Calculated properties

At the PBEsol level, Sn5Cu6 (C2/m) shows a volume per atom of 17.5 Å3/atom. In experiments on Sn5Cu6 (C2/c), the volume is 17.78 Å³/atom (diffraction).
According to r²SCAN, Ca7N10 (C2/m) has a volume per atom of 15.1 Å3/atom.
According to r²SCAN, the (21-30) face of La5CSb3 (P6_3/mcm) has an electron work function of 3.49 eV.
According to r2SCAN+rVV10, Na12C5N10 (C2/m) has a bulk elastic modulus of 33 GPa.
According to r²SCAN, Na2CuP (Cmcm) has a shear modulus G of 23 GPa and a Young modulus of 58 GPa.
At the HSE06 level, In4LaBa4KO12 (Cmmm) shows a calculated electronic band gap Eg with SOC included of 2.25 eV, a calculated density of 6.27 g/cc and an energy relative to competing phases of 45 meV per atom.
According to r2SCAN+rVV10, MoTe2O7 (P21/c) has a calculated density of 5.34 g/cc, an energy relative to competing phases of 22 meV per atom and an atomisation energy per atom of 4.59 eV atom⁻¹.
According to r²SCAN, the (110) surface of BiSbO3 (P21212) has a surface energy γ of 0.18 J m⁻².
According to r²SCAN, Hg2Ag3Lu (P-62m) has a calculated density of 12.48 g/cc, an atomisation energy per atom of 2.47 eV atom⁻¹ and a DOS at EF of 0.363 per eV per atom.
At the r²SCAN level, PaGdO4 (P4/mmm) shows a maximum local magnetic moment of 6.88 μ_B, a magnetization of 0.00 T and a magnetic energy difference ΔE = E_other − EFM (lowest-energy other order) of -1 meV per magnetic atom.
According to r²SCAN, the (10-1) face of InHgCs3TeS3 (P2_1/c) has a VBM depth below vacuum of 4.21 eV.
At the DD-r2SCANH with spin-orbit coupling level, MgAl2GeAs4 (I-42m) shows a DD-r²SCANH Eg(min. direct) − Eg(fundamental) of 0.35 eV.
According to r²SCAN, Zr2Ta4Ni6Al (R-3m) has a bulk elastic modulus of 196 GPa.
At the r²SCAN level, MoGe2 (Fddd) shows a ΔEf of 0.01 eV atom⁻¹.
According to r²SCAN, the (001) face of Zn2La4CsGeAsO5 (P2_1/m) has a surface energy γ of 0.37 J m⁻².
According to r²SCAN, Ba4Mo3O15Se (P1) has a self-trapping energy of the hole polaron of 1.00 eV and a single-particle level of the hole polaron measured from the VBM of 2.17 eV.